DFT results

Task: estimate the HSE result for Ga3PAs2 (space group P3m1).
Answer: theoretical smallest direct gap 1.728 eV

Task: estimate the HSE result for Mg7S2Se3Te2 (space group R3m) (biaxially strained by +2% in the (0001) plane).
Answer: theoretical smallest direct gap 2.333 eV

Task: estimate the r²SCAN result for Ca2SrN2 (space group P-3m1).
Answer: theoretical smallest direct gap 2.212 eV

Q: What does HSEsol give for NbAlBa2O6 (space group Fm-3m)?
A: The theoretical smallest direct gap is 4.624 eV.

Task: estimate the DD-r²SCANH result for AlIn2Sc2N5 (space group R3m).
Answer: theoretical smallest direct gap 3.607 eV

Task: estimate the N12-SX result for beta-Si3N4 (space group P63/m) (applied [0001]–[11-20] shear of +1.12%).
Answer: theoretical smallest direct gap 6.310 eV, energy relative to the unstrained cell 0.452 meV/atom and shear stress 1.250 GPa
Experiment gives unstrained Si3N4 (c (cubic), Fd-3m) a band gap of 4.8 eV.

Task: estimate the DD-r²SCANH result for Rb2K2Sr3CaBi4 (space group Fmm2) (on the lattice of Rb2K2Sr3CaSb4).
Answer: theoretical smallest direct gap 1.956 eV

Task: estimate the DD-r²SCANH result for H2HgNCl (space group Pmma) (-1% uniaxial strain parallel to [010]).
Answer: theoretical smallest direct gap 5.084 eV

Task: estimate the HSE result for ordered PbS0.25Te0.75 (space group R-3m).
Answer: theoretical smallest direct gap 1.083 eV

Q: What does N12-SX give for PbHgSSe (space group P63mc)?
A: The theoretical smallest direct gap is 1.312 eV.

Task: estimate the evGW0@r²SCAN result for ordered Cd0.2Mg0.8O (space group I-4m2).
Answer: theoretical smallest direct gap 3.925 eV

Task: estimate the HSE result for Li6S2Se (space group I4/mmm).
Answer: theoretical smallest direct gap 4.359 eV

Task: estimate the DFT-LDA result for ZnSiS3 (space group R-3) (remark: doubtful: it relaxed to a cell whose proportions differ from the given one's by over 8%).
Answer: theoretical smallest direct gap 1.276 eV

Q: What does HSE03+SOC give for Sn2HfS6 (space group P-31m)?
A: The theoretical smallest direct gap is 1.561 eV.

Task: estimate the HSE result for SnPb2S2Te (space group P3m1).
Answer: theoretical smallest direct gap 0.684 eV

Q: What does r²SCAN give for Ga3BP3Sb (space group Amm2)?
A: The theoretical smallest direct gap is 1.120 eV.

Q: What does GW (G₀W₀@r²SCAN) give for Ga2SeTe2 (space group Cc) (biaxially strained by -1.5% in the (010) plane)?
A: The theoretical smallest direct gap is 2.096 eV.
When unstrained Ga2SeTe2 (defect zincblende with ordered vacancy planes, F-43m) is measured, the band gap is 1.22 eV (optical transmission and reflectance).

Task: estimate the HSE12s result for W2InLuO8 (space group P-3m1).
Answer: theoretical smallest direct gap 5.254 eV

Q: What does HSE give for MgSrBaB2O6 (space group Cm)?
A: The theoretical smallest direct gap is 6.361 eV.

Task: estimate the WC result for Al2InPAs2 (space group I-4m2) (-1% uniaxial strain parallel to [110]).
Answer: theoretical smallest direct gap 1.098 eV

Task: estimate the HSE result for AlPSSe3 (space group P1).
Answer: theoretical smallest direct gap 2.745 eV

Q: What does GGA-PBEsol give for ordered Ga0.2Al0.8N (space group Imm2)?
A: The theoretical smallest direct gap is 3.093 eV.

Task: estimate the HSE result for ordered Mg0.5Zn0.5O (space group Pmmn).
Answer: theoretical smallest direct gap 4.754 eV
In the lab, Mg0.5Zn0.5O (alloy, P63mc) shows a band gap of 4.5 eV (film).

Q: What does HLE16 give for CaHe2TiF6 (space group Fm-3m)?
A: The theoretical smallest direct gap is 4.484 eV.

Q: What does r²SCAN0 give for ordered Ga0.4Al0.6P (space group R3m)?
A: The theoretical smallest direct gap is 3.852 eV.

Task: estimate the HSE result for ZnNaRbO2 (space group C2/c) (in the unit cell of KNaZnO2).
Answer: theoretical smallest direct gap 3.599 eV

Q: What does r²SCANh give for TlAsF6 (space group R-3) (biaxially strained by -1.5% in the (11-20) plane)?
A: The theoretical smallest direct gap is 6.230 eV.

Task: estimate the DD-RSH-CAM result for zinc blende MgSe (space group F-43m) (biaxially strained by -1.2% in the (111) plane).
Answer: theoretical smallest direct gap 4.303 eV
In the lab, unstrained MgSe (zinc blende, F-43m) shows a band gap of 4.05 eV (300 K).

Task: estimate the HSE result for Hg2Cd3S4Te (space group Imm2) (at 4 GPa).
Answer: theoretical smallest direct gap 0.860 eV

Q: What does HSE give for In3B4P6As (space group R3m)?
A: The theoretical smallest direct gap is 0.459 eV.

Q: What does r²SCAN give for LiCd2AlSe4 (space group I-4) (at 8 GPa)?
A: The theoretical smallest direct gap is 2.642 eV.

Task: estimate the HISS+SOC result for LiLuPdSn (space group F-43m).
Answer: theoretical smallest direct gap 1.025 eV and hole mass (harmonic mean over directions) 0.178 m_e